| Crystal | Space group | Case | Theory | Remark | Result | experiment |
|---|---|---|---|---|---|---|
| 1T-SnSe₂ | P3̄m1 | - | DFT (LDA) | - | lattice parameter a 3.801 Å; unit cell dimension c 5.889 Å | a = 3.808, c = 6.129 Å (powder X-ray diffraction) |
| γ-Ge₃N₄ | Fd3̄m | - | B3LYP | - | formation energy 0.24 eV atom⁻¹ | Ge3N4 (phase not stated): formation enthalpy -15.1 kcal/mol (298 K) |
| LiZnPO4 | Cc | - | r2SCAN+D3 | - | electronic part of the relative permittivity (εel) 2.59 | - |
| SrB₆ | Pm3̄m | at the r2SCAN geometry | HLE17 | - | calculated Eg^dir 0.36 eV | band gap 1.15 eV (cubic hexaboride, single crystal, ARPES) |
| PbFeO(BO3) | Pnma | - | DFT-HSE06 | - | rigidity modulus μ of the isotropic aggregate 37.0 GPa; isotropic modulus of elasticity E 93.7 GPa; ν_iso 0.267; C11 57.7 GPa; C12 40.4 GPa; C13 60.4 GPa | - |
| Cd₂SiO₄ | Fddd | - | r2SCAN0 | - | C33 311 GPa; C44 26.3 GPa; C66 45.5 GPa | - |
| NbMn₂ | P6₃/mmc | - | PBE+D3 | in its own antiferromagnetic order | net spin moment 0.00 μ_B/atom | - |
| hexagonal ZnS | - | - | DFT-HSE06 | - | low-frequency dielectric constant 8.2 | ZnS (sphalerite, F-43m): static permittivity 8.32 (single crystal, clamped (constant strain)) |
| La₂ZrS₅ | Pnma | - | HSE06+D3 | - | calculated energy band gap 1.83 eV | - |
| CsCl-type LaMg | - | - | PET-OMat (a learned potential that was trained on PBE), at its own relaxed structure and not DFT's | - | volume 31.3 Å3/atom | volume 31.17 Å³/atom (diffraction) |
| C15 TaCo₂ | - | - | r2SCAN+D4 | - | lattice parameter a 6.741 Å | a = 6.72 Å (MgCu2 type (C15)) |
| cubic CsPbCl3 | Pm-3m | - | HSEsol | - | volume 35.6 Å3/atom | volume 35.22 Å³/atom (diffraction) |